1. MgZn5O6 (Cm), -0.8% biaxial strain in the (001) plane: DFT (LDA) hole mass (harmonic mean over directions) 0.565 m_e, energy relative to the unstrained cell 0.801 meV/atom, mean in-plane stress, positive in tension -1.435 GPa
2. TiCrC₂ (R3̄m), biaxial ε∥ = -0.75%, (112̄0) plane: AM05 computed band gap 0.00 eV
3. ZrTaC₂ (P4/mmm): DFT-PBEsol elastic constant C13 112.8 GPa, elastic constant C33 665.3 GPa, elastic constant C44 186.3 GPa, Poisson's ratio (Hill average) 0.205, longitudinal speed of sound in a polycrystal 7.386 km/s, transverse speed of sound in a polycrystal 4.497 km/s
4. NGO (Pm3̄m): MACE-MPA-0 (machine-learned potential) volume 11.7 Å³ per atom [observed: NdGaO3 (Pnma): volume 11.44 Å³/atom (diffraction)]